DFT results

* half-Heusler ZrNiSn (F-43m): PW91 V/N 19.3 A^3/atom; vs lab value: volume = 19.04 Å³/atom (diffraction)
* AlB2-type ZrB2 (P6/mmm), +1% biaxial strain in the (10-10) plane, other dimensions held: GGA-PBEsol λe-ph 0.118, electronic mean free path at room temperature 47.36 nm
* B1 ZnO: GGA-PBEsol compression modulus 189 GPa; vs lab value: bulk modulus = 202.5 GPa (powder, 300 K, high-pressure X-ray diffraction)
* trigonal BaMg₂P₂ (#164): PBEsol+SOC calculated minimum direct energy gap 1.656 eV
* Na2F (P-3m1): GGA-PBEsol V/N 19.5 A^3/atom
* hexagonal-diamond Ge (P63/mmc), started as lonsdaleite: PET-OMAD-S (machine-learned potential) shear modulus (VRH average) 41.87 GPa, E_VRH 102.0 GPa, elastic stiffness constant C11 119.8 GPa, elastic stiffness constant C12 33.96 GPa, elastic stiffness constant C13 26.68 GPa, elastic stiffness constant C33 129.0 GPa; vs lab value: Ge (Fd-3m): Young's modulus = 131.7 GPa (298 K); Ge (diamond cubic, Fd-3m): shear modulus = 52 GPa (300 K, square root of c44(c11-c12)/2 from single-crystal constants)
* antifluorite Na₂S: LDA CBM effective mass 0.27 m₀
* B1 MgSe, +1.5% uniaxial strain along [110]: GGA-PBE harmonic average of the effective mass of holes over crystal directions 0.348 m₀, strain energy per atom 1.582 meV atom⁻¹, σ_uniaxial (tensile > 0) 1.556 GPa